Calculated properties

Task: estimate the r2SCAN meta-GGA result for Nb3N (P-6m2, no. 187).
Answer: enthalpy of formation -0.44 eV/atom

Task: estimate the r2SCAN meta-GGA result for Pd5IrMn2 (P4/mmm, no. 123).
Answer: enthalpy of formation -0.27 eV/atom

Task: estimate the r2SCAN meta-GGA result for Pd5Ni3Te (Amm2, no. 38).
Answer: enthalpy of formation -0.06 eV/atom

Q: What does r2SCAN meta-GGA give for Zn2PdCo (Fm-3m, no. 225)?
A: The enthalpy of formation is -0.25 eV/atom.

Q: What does r2SCAN meta-GGA give for Cr4Nb2C3 (P-3m1, no. 164)?
A: The enthalpy of formation is -0.07 eV/atom.

Task: estimate the r2SCAN+rVV10 result for ZnZrTe3 (C2/m).
Answer: enthalpy of formation -0.76 eV/atom

Task: estimate the r2SCAN meta-GGA result for Cr3Zr2Si5 (Fmmm, no. 69).
Answer: enthalpy of formation -0.20 eV/atom

Q: What does r2SCAN+rVV10 give for BaYAuTeSe2 (Cmcm)?
A: The enthalpy of formation is -1.62 eV/atom.

Q: What does r2SCAN+rVV10 give for GdBi3O6 (Pa-3)?
A: The enthalpy of formation is -1.88 eV/atom.

Task: estimate the r2SCAN meta-GGA result for Sn3In2RuNb (R3m, no. 160).
Answer: enthalpy of formation 0.10 eV/atom

Q: What does r2SCAN meta-GGA give for Heusler TiCo2Si?
A: The enthalpy of formation is -0.69 eV/atom.
Experiment gives it a formation enthalpy of -245 kJ/mol, or -0.636 eV per atom (give or take 0.018, at 298 K, by direct synthesis calorimetry).

Task: estimate the r2SCAN meta-GGA result for Y2Ge (Pnma).
Answer: enthalpy of formation -0.76 eV/atom

Task: estimate the r2SCAN+D4 result for ZnGeSb2 (R3m, no. 160).
Answer: enthalpy of formation 0.01 eV/atom

Task: estimate the r2SCAN meta-GGA result for In5Pt3Hf (P3m1, no. 156).
Answer: enthalpy of formation -0.69 eV/atom

Q: What does r2SCAN meta-GGA give for WRuCu2O6 (R-3, no. 148)?
A: The enthalpy of formation is -1.32 eV/atom.

Q: What does r2SCAN+U+rVV10 give for Ni3Si4O12 (P-1)?
A: The enthalpy of formation is -2.32 eV/atom.

Q: What does r2SCAN+rVV10 give for TaCu2O4 (Pnma, no. 62)?
A: The enthalpy of formation is -1.86 eV/atom.

Q: What does r2SCAN meta-GGA give for BaBiCuF7 (P4/nmm)?
A: The enthalpy of formation is -2.82 eV/atom.

Task: estimate the r2SCAN+U result for CdNiRhO4 (Imma).
Answer: enthalpy of formation -1.17 eV/atom

Task: estimate the r2SCAN+rVV10 result for MoTaRhO7 (C2, no. 5).
Answer: enthalpy of formation -2.16 eV/atom

Task: estimate the r2SCAN meta-GGA result for WLa2O5 (P4/nmm, no. 129).
Answer: enthalpy of formation -2.94 eV/atom

Q: What does r2SCAN+rVV10 give for HfYLaO5 (P2_12_12_1, no. 19) (treated as non-magnetic)?
A: The enthalpy of formation is -3.86 eV/atom.

Task: estimate the r2SCAN meta-GGA result for OsNd2LiO6 (P2_1/c, no. 14).
Answer: enthalpy of formation -2.67 eV/atom

Q: What does r2SCAN meta-GGA give for AlMgSr2N3 (P-1, no. 2)?
A: The enthalpy of formation is -1.06 eV/atom.